Simulation summary

Calculations on Na₃HF₂ (C2/m, No. 12) ([100] axis strained uniaxially by -0.8%) with DFT (PBE) yield a unit-cell parameter a of 10.51 Å, a cell length b of 4.736 Å, a cell length c of 6.703 Å, a mass per unit volume of 2.264 g/cc, an average nearest-neighbor distance of 2.343 Å and a distance from fluorine to the closest atom in its first coordination shell of 2.332 Å.
Calculations on VSi₂C₂Sn (P3m1, No. 156) with rev-vdW-DF2 yield a total magnetic moment per atom of 0.2 μB per atom.
With PBE+D3(BJ), we obtain for Ge5S3Se7 (Cm) a formation energy of -0.2 eV atom⁻¹.
Calculations on Bi₂RuTiO₆ (bismuth ruthenium titanium oxide) (R-3, No. 148) with DFT (PBEsol) yield a mass per unit volume of 9.294 g/cc, an average nearest-neighbor distance of 2.058 Å, a unit-cell parameter a of 5.717 Å, a cell length c of 12.55 Å and an avg. NN distance at the Ti site (6 neighbors) of 1.967 Å.
Calculations on Pb₄SSe₂Te (Pm, No. 6) with rev-vdW-DF2 yield a calculated band gap of 0.4 eV.
With MACE-MPA-0 (machine-learned potential), we obtain for In2AlPSb2 (P3m1) an average volume per atom of 30 Å³ per atom.
With vdW-DF, we obtain for Ba₂TiZrO₆ (barium titanium zirconium oxide) (P4/mmm, No. 123) a calculated band gap of 2.3 eV. When Ba2TiZrO6 (alloy, Pm-3m) is measured, the band gap is 3.3 eV (diffuse reflectance).
With vdW-DF, we obtain for Ba₂CaWO₆ (barium calcium tungsten oxide) (I4/m, No. 87) ((110) plane strained biaxially by -4.5%) (remark: doubtful) a hole eff. mass (directional harmonic avg.) of 2.359 mₑ.
With DFT (PBE), we obtain for YSc2InN4 (I-4m2) (+1.2% biaxial strain in the (110) plane) an average volume per atom of 13 Å³ per atom.
With PET-MAD-S 1.6 (machine-learned potential), we obtain for InGaZnO4 (R3m) (+1.6% biaxial strain in the (0001) plane) a strain energy per atom of 4.810 meV/atom and a mean biaxial stress (tension positive) of 4.068 GPa.
With DFT (PBE), we obtain for TaSbO₅ (I4mm, No. 107) (P = 20 GPa) a unit-cell parameter a of 5.281 Å, a cell length c of 7.959 Å, a mass per unit volume of 5.726 g/cc, an average nearest-neighbor distance of 1.833 Å, a distance from tantalum to the closest atom in its first coordination shell of 1.768 Å and a longest center-to-vertex distance in the Ta coordination polyhedron of 1.892 Å.
Calculations on ordered In₀.₈₇₅Ga₀.₁₂₅As (Pm, No. 6) ((001) plane strained biaxially by -2.25%) with DFT (PBE) yield an average volume per atom of 28 Å³ per atom.
With PBE+D3(BJ), we obtain for InBPSb (R3m, No. 160) (P = 3 GPa) an average volume per atom of 21 Å³ per atom.
With DFT (PBE), we obtain for Li2CdZnF6 (R3) (-1.5% biaxial strain in the (11-20) plane) an electron band mass of 0.53 mₑ.
Calculations on intermetallic Mo₅Cr₂ (Fmmm, No. 69) ((001) plane strained biaxially by -1%) with DFT (PBEsol) yield a unit-cell parameter a of 3.042 Å, a cell length b of 4.307 Å, a cell length c of 30.17 Å, a mass per unit volume of 9.810 g/cc, an average nearest-neighbor distance of 2.582 Å and a distance from chromium to the closest atom in its first coordination shell of 2.558 Å.
Calculations on In₄Te₂SeS (P3m1, No. 156) ((0001) plane strained biaxially by -3%) with PET-OMat-S+D3(BJ) (machine-learned potential) yield a strain energy per atom of 12.78 meV/atom and a mean biaxial stress (tension positive) of -2.281 GPa.
With SevenNet-l3i5 (machine-learned potential), we obtain for InF3 (R-3c) an average volume per atom of 16 Å³ per atom. In the lab, it shows a volume of 15.19 Å³/atom (diffraction).
With DFT (PBEsol), we obtain for Ta₂O₅ (tantalum oxide) (Cmmm, No. 65) ([010] axis strained uniaxially by +0.75%) (remark: doubtful) an electron band mass of 0.40 mₑ.
Calculations on Sr₂HfTiO₆ (strontium hafnium titanium oxide) (P4/mmm, No. 123) (+2.4% uniaxial deformation along [001], cell otherwise fixed) with MACE-MPA-0+D3(BJ) (machine-learned potential) yield a strain energy per atom of 7.374 meV/atom and a longitudinal stress in uniaxial tension (+) or compression (−) of 7.264 GPa.
Calculations on ordered AlP₀.₅As₀.₅ (P3m1, No. 156) with GW (G0W0@PBE) yield a calculated band gap of 1.9 eV.
Calculations on Nb₂C (niobium carbide) (P-3m1, No. 164) (keeping the Sc₂C lattice) with r2SCAN meta-GGA yield a calculated band gap of 0.0 eV. When unstrained NbC0.5 (alloy, orthorhombic) is measured, the band gap is 0 eV (a metal, no gap).
With PBE0@PBE, we obtain for HfSiO₄ (Cmmm, No. 65) ((001) plane strained biaxially by -2%) a calculated band gap of 4.6 eV. As measured, unstrained HfSiO4 (amorphous) has a band gap of 6.0 eV.
Calculations on MgCuP (Pnma) (+2% biaxial strain in the (100) plane) with DFT-LDA yield a calculated band gap of 0.0 eV.
With DFT-LDA, we obtain for HfTe₂ (hafnium telluride) (P-3m1, No. 164) ((0001) plane strained biaxially by +2.4%) a mean density of states in a window of roughly ±0.2 eV centred on EF of 0.274 states/eV per atom and a Fermi-surface average of vF of 4.443 10⁵ m/s.